At the TPSS level, hcp La in P63/mmc (+0.8% biaxial strain in the (0001) plane) shows a density of states within about 0.2 eV of the Fermi energy of 1.971 states/eV per atom.

According to r2SCAN meta-GGA, BaCu₂PAs in P4mm, no. 99 (remark: doubtful) has a density of states within about 0.2 eV of the Fermi energy of 0.629 states/eV per atom.

According to WC, FePdCo₂ in I4/mmm, no. 139 (-2.4% biaxial strain in the (001) plane) has a density of states within about 0.2 eV of the Fermi energy of 1.000 states/eV per atom, a mean Fermi velocity ⟨v_F⟩ of 3.050 10⁵ m/s, a spin polarization around the Fermi energy of -69.95 % and a maximum site-projected spin moment of 2.786 μ_B.

At the DFT (PBEsol) level, Ni4N in Pm-3m (remark: doubtful) shows a density of states within about 0.2 eV of the Fermi energy of 1.543 states/eV per atom and a spin polarization around the Fermi energy of -45.29 %.

At the DFT (PBE) level, HfMoN₂ in Imm2, no. 44 (-0.5% uniaxial strain along [100]) shows a density of states within about 0.2 eV of the Fermi energy of 0.366 states/eV per atom, an energy relative to the unstrained structure of 0.401 meV atom⁻¹ and a uniaxial stress (tension positive) of -2.015 GPa.

At the rev-vdW-DF2 level, WBiI in P-6m2, no. 187 shows a density of states within about 0.2 eV of the Fermi energy of 0.975 states/eV per atom.

According to AM05, Ti₂CN in R-3m, no. 166 (+0.75% biaxial strain in the (0001) plane) has a density of states within about 0.2 eV of the Fermi energy of 0.317 states/eV per atom and a mean Fermi velocity ⟨v_F⟩ of 6.143 10⁵ m/s.

At the DFT (PBEsol) level, PdCo3 in R-3m shows a density of states within about 0.2 eV of the Fermi energy of 1.156 states/eV per atom, a mean Fermi velocity ⟨v_F⟩ of 2.844 10⁵ m/s, a spin polarization around the Fermi energy of -71.48 % and a maximum site-projected spin moment of 1.765 μ_B.

According to DFT (PBEsol), AgPd₃Zn₄ in R-3m, no. 166 (at 6 GPa) has a density of states within about 0.2 eV of the Fermi energy of 0.362 states/eV per atom.

At the WC level, cubic SrRuO₃ in Pm-3m, no. 221 shows a density of states within about 0.2 eV of the Fermi energy of 0.439 states/eV per atom, a spin polarization around the Fermi energy of -1.23 % and a maximum site-projected spin moment of 0.997 μ_B. In the lab, SrRuO3 (Pnma) shows an ordered moment of 1.4 μB (for Ru, neutron powder diffraction).

At the DFT (PBE) level, GaBAsSb in R3m (remark: doubtful) shows a density of states within about 0.2 eV of the Fermi energy of 0.346 states/eV per atom.

According to DFT (PBE), TiVO₄ in Imm2, no. 44 has a density of states within about 0.2 eV of the Fermi energy of 0.442 states/eV per atom, a maximum site-projected spin moment of 0.775 μ_B and a ΔE (vs. C2/c phase) of 0.98 meV atom⁻¹.